First-principles data

formula & space group & system & method & remark & result & observed \\
\hline
Rb$_2$PdF$_2$Cl$_2$ & Pmm2 & - & DFT-PBEsol & - & calculated band gap 1.6 eV & - \\
sodium indate & R$\bar{3}$m & - & DFT-PBEsol & - & volume 12 Å³/atom & - \\
Ca2Ag2SeTeF2 & P4mm & - & HISS & - & calculated smallest direct gap 2.177 eV & - \\
Mg$_6$SSe$_5$ & C2/m & - & DFT-PBEsol & - & hole mass (harmonic mean over directions) 0.368 m_e; shear modulus (Hill average) 45.69 GPa; Young's modulus (Hill average) 111.6 GPa; Poisson's ratio (Hill average) 0.221; longitudinal speed of sound in a polycrystal 5.638 km/s; transverse speed of sound in a polycrystal 3.374 km/s & - \\
CsAlSeS & Ama2 & - & DFT (r2SCAN) & doubtful & hole mass (harmonic mean over directions) 2.940 m_e & - \\
scandium copper aluminum oxide (ScCu$_2$AlO$_4$) & P$\bar{3}$m1 & - & DFT-PBEsol & - & calculated smallest direct gap 2.181 eV & - \\
dititanium oxide & P4$_2$/mnm & - & DFT-PBEsol & - & density of states within about 0.2 eV of the Fermi level 0.631 states/eV per atom; Drude plasma energy (mean over directions) 3.996 eV; Drude plasma energy (in the basal plane) 3.993 eV; Drude plasma energy (along c) 4.002 eV; resistivity times mean free path, ρλ (mean over directions) 11.02 10⁻¹⁶ Ω m²; resistivity times mean free path, ρλ (in the basal plane) 11.23 10⁻¹⁶ Ω m² & - \\
Nb-Ir-Zn compound NbIrZn & Cmcm & - & MACE-MPA-0 (machine-learned potential) & - & volume 16 Å³/atom & - \\
Sc-Cd-Au compound ScCdAu$_4$ & F$\bar{4}$3m & - & mBEEF & - & density of states within about 0.2 eV of the Fermi level 0.543 states/eV per atom & - \\
AlGa$_3$SiO$_8$ & Cm & - & hybrid DFT (HSE06) & doubtful: it includes the strain energy of another functional's geometry & energy of mixing from Al4SiO8 and Ga4SiO8 in the C2/m structure -2.051 meV/atom & - \\
SrMgAuGa & R3m & - & r²SCAN+SOC & - & density of states within about 0.2 eV of the Fermi level 0.543 states/eV per atom & - \\
magnesium cadmium tungsten oxide (MgCd$_2$WO$_6$) & R3 & - & evGW0@r²SCAN & doubtful: differences from other cells or methods may come from unequal k-meshes, smearings or other settings & calculated band gap 4.1 eV & - \\
AlInGaBAs$_4$ & Pm & at 1.5 GPa & PET-OMat-S (machine-learned potential) & without LO-TO splitting & top optical phonon 558 cm-1 & - \\
W-Pd compound WPd$_2$ & I4/mmm & - & optB86b-vdW & - & density of states within about 0.2 eV of the Fermi level 0.717 states/eV per atom; mean Fermi velocity 1.899 10⁵ m/s & - \\
Sc-Y compound Sc$_2$Y & I4/mmm & - & DFT-PBEsol & - & bulk modulus 49 GPa & - \\
strontium aluminum vanadium oxide (Sr$_2$AlVO$_6$) & Fm$\bar{3}$m & - & hybrid DFT (HSE06) & - & bulk modulus 192 GPa & - \\
iron palladium phosphide (FePdP) & P4/nmm & - & LAK & - & density of states within about 0.2 eV of the Fermi level 0.586 states/eV per atom; spin polarisation near the Fermi level -48.39 %; largest spin moment on one atom 1.493 μB & - \\
SnS2 & Fd-3m & - & DFT (LDA) & without LO-TO splitting & top optical phonon 319 cm-1 & SnS2 (P-3m1): highest zone-centre phonon 339 cm⁻¹ (single crystal, room-temperature far-infrared reflectivity) \\
tin indium oxide (Sn$_3$InO) & Pm$\bar{3}$m & under biaxial strain of +2% in the (001) plane & DFT (LDA) & - & lowest optical phonon at the zone centre (negative if imaginary) -188.8 cm⁻¹ & - \\
cadmium tin sulfide (Cd$_3$SnS$_4$) & I$\bar{4}$2m & - & DD-RSH-CAM & - & calculated band gap 2.2 eV & - \\
cobalt tin silicide (CoSnSi) & F$\bar{4}$3m & - & DFT (r2SCAN) & doubtful: two programs disagree under PBEsol & phonon-limited resistivity at 300 K 14 μΩ cm & - \\
Ba-Sr-Ca-Cd compound Ba$_2$SrCa$_7$Cd$_2$ & I4mm & - & DFT-PBEsol & - & elastic constant C33 22.67 GPa; elastic constant C44 14.12 GPa; Poisson's ratio (Hill average) 0.270; longitudinal speed of sound in a polycrystal 3.194 km/s; transverse speed of sound in a polycrystal 1.792 km/s; elastic Debye temperature 174.3 K & - \\
CaGa$_2$SiN$_4$ & I$\bar{4}$2m & - & DFT-PBEsol & - & calculated smallest direct gap 2.164 eV & - \\
GaAl2BN4 & P3m1 & - & DFT-PBEsol & without LO-TO splitting & top optical phonon 1095 cm-1 & - \\
Ag$_2$AuTeSe$_3$Br & Cm & - & DFT-PBEsol & doubtful: the gap is so narrow that the bands may be inverted & hole mass (harmonic mean over directions) 0.380 m_e & - \\
LaCuBN & P4/nmm & - & PET-OMAD-S (machine-learned potential) & - & lowest optical phonon at the zone centre (negative if imaginary) 34.52 cm⁻¹ & - \\
BeZnSnPbBi$_4$ & I$\bar{4}$ & - & PET-OMat-S (machine-learned potential) & - & volume 35 Å³/atom & - \\
chromium cadmium aluminum fluoride (CrCdAlF$_6$) & P312 & in the CrCdInF$_6$ lattice & hybrid DFT (HSE06) & - & largest spin moment on one atom 2.598 μB & - \\
GaAlBP$_3$ & P3m1 & under biaxial strain of +1.5% in the (0001) plane & MACE-MPA-0 (machine-learned potential) & - & energy relative to the unstrained cell 4.237 meV/atom; mean in-plane stress, positive in tension 2.502 GPa & - \\
cadmium cobalt germanide (CdCo$_3$Ge$_2$) & P6/mmm & - & HSE03 & doubtful & spin polarisation near the Fermi level -25.02 % & - \\
copper magnesium arsenide (CuMgAs) & P6$_3$mc & - & DFT (r2SCAN) & - & calculated band gap 0.0 eV & - \\
TiSTe & P$\bar{6}$m2 & at 4.5 GPa & DFT (LDA) & - & volume 19 Å³/atom & - \\